Calculated properties

Crystal	Symmetry	System	Functional	Remark	Result	experiment
tetragonal Pb₃Au₂O₅F₂	I4/mmm	-	DFT-PBEsol	without LO-TO splitting	highest zone-center phonon 598 cm-1	-
hexagonal HfZrNi₆	P6̄m2	ε_biax = -1% in the (101̄0) plane	DFT-PBEsol	-	lattice constant c 4.199 Å; density 10.45 g/cm³; mean distance to the nearest neighbour 2.476 Å; shortest distance from Zr to its first shell of neighbours 2.585 Å; longest distance from Zr to its first shell of neighbours 2.646 Å; strain normal to the (10-10) plane 0.871 %	-
orthorhombic elemental gallium	Cmce	(100) biaxial strain, ε∥ = +1%, ε⊥ = 0	DFT-PBEsol	-	density of states within about 0.2 eV of the Fermi level 0.216 states/eV per atom; mean Fermi velocity 7.872 10⁵ m/s	-
wurtzite MgSe	P63mc	-	PET-MAD-S 1.6 (machine-learned potential)	-	lowest optical phonon at the zone centre (negative if imaginary) 60.41 cm⁻¹	-
tetragonal La₂CuAl	P4/mmm	-	DFT-r2SCAN	-	density of states within about 0.2 eV of the Fermi level 0.785 states/eV per atom; mean Fermi velocity 3.532 10⁵ m/s	-
cubic stannic sulfide	Fd3̄m	uniaxial strain ∥ [111]: -0.8%	DFT-PBE	-	calculated smallest direct gap 1.220 eV	unstrained SnS2 (P-3m1): smallest direct gap = 2.88 eV (optical measurement)
B1 lithium chloride	-	at p = 6 GPa	GW (G0W0 from LDA)	-	calculated band gap 9.6 eV	LiCl (NaCl structure, Fm-3m) at ambient pressure: band gap = 9.4 eV
monoclinic In₄Al₂N₃P₃	Cm	-	DFT-PBEsol	-	density of states within about 0.4 eV of the Fermi level 0.111 states/eV per atom	-
orthorhombic CdZnSn₄O₁₀	Amm2	-	MACE-MPA-0 (machine-learned potential)	-	shear modulus (Hill average) 44.29 GPa; Young's modulus (Hill average) 119.4 GPa; Poisson's ratio (Hill average) 0.348; longitudinal speed of sound in a polycrystal 5.633 km/s; transverse speed of sound in a polycrystal 2.721 km/s; elastic Debye temperature 376.9 K	-
monoclinic Ta₂Nb₃N₅	C2/m	-	AM05	-	density of states within about 0.2 eV of the Fermi level 0.392 states/eV per atom	-
trigonal GaAlN₂	P3m1	+2% strain along [0001], no Poisson relaxation	PBE+D3(BJ)	-	hole mass (harmonic mean over directions) 0.588 m_e	-
tetragonal VHfCN	P4/mmm	-	DFT-PBEsol	-	elastic constant C12 192.2 GPa; elastic constant C13 116.0 GPa; elastic constant C33 717.4 GPa; elastic constant C44 173.1 GPa; Poisson's ratio (Hill average) 0.224; longitudinal speed of sound in a polycrystal 7.236 km/s	-
monoclinic DyY₂Mn₉Pt₂	C2/m	-	DFT-PBE	-	lattice constant a 15.27 Å; lattice constant b 4.034 Å; lattice constant c 9.105 Å; β of the conventional cell 126.4 °	-
monoclinic SnSiO₄	P2₁	-	DFT-PBE	-	calculated band gap 2.6 eV	-
rhombohedral TiTaCSi	R3m	-	PET-OMat-S (machine-learned potential)	-	volume 14 Å³/atom	-
In2GaAs3	I-4m2	-	DFT-PBE	-	volume 28 Å³/atom	-
orthorhombic BaSrZrTiO₆	Pmmm	uniaxial strain ∥ [010]: -2.4%	DFT-PBE	-	volume 14 Å³/atom	-
hexagonal trilithium bismuthide	P6₃/mmc	-	HSE06@PBE	-	calculated band gap 0.9 eV	Li3Bi (Fm-3m): band gap = 0.7 eV (thermal gap)
monoclinic MgZnO₂	Cm	-	DFT-PBE	-	lattice constant a 10.46 Å; lattice constant b 6.582 Å; lattice constant c 7.725 Å; density 4.122 g/cm³; mean distance to the nearest neighbour 1.990 Å; β of the conventional cell 132.5 °	-
tetragonal anhydrous lithium hydroxide	P4/nmm	ε_biax = +2% in the (001) plane	PBE+D3(BJ)	-	lattice constant a 3.576 Å; density 1.569 g/cm³; mean distance to the nearest neighbour 1.301 Å; strain normal to the (001) plane -2.521 %	unstrained LiOH (P4/nmm): density = 1.46 g/cm³ (293 K); unstrained LiOH (tetragonal, P4/nmm): a = 3.557, c = 4.349 Å
trigonal MgZn₂O₃	P3m1	P3m1 chemical order, 17% hetero-pairs	PBE0@PBE	-	calculated band gap 3.8 eV	MgZn2O3 (alloy, P63mc): band gap = 3.99 eV (film, optical transmission)
thortveitite-type indium digermanate	-	at p = 10 GPa	PBEsol+D3	-	calculated smallest direct gap 2.471 eV	In2Ge2O7 (C2/m) at ambient pressure: band gap = 4.43 eV
rhombohedral Au₄InSn	R3	-	LAK	-	calculated band gap 0.0 eV	-
rhombohedral ScInN₂	R3̄m	-	PET-OMat-S (machine-learned potential)	without LO-TO splitting	highest zone-center phonon 545 cm-1	-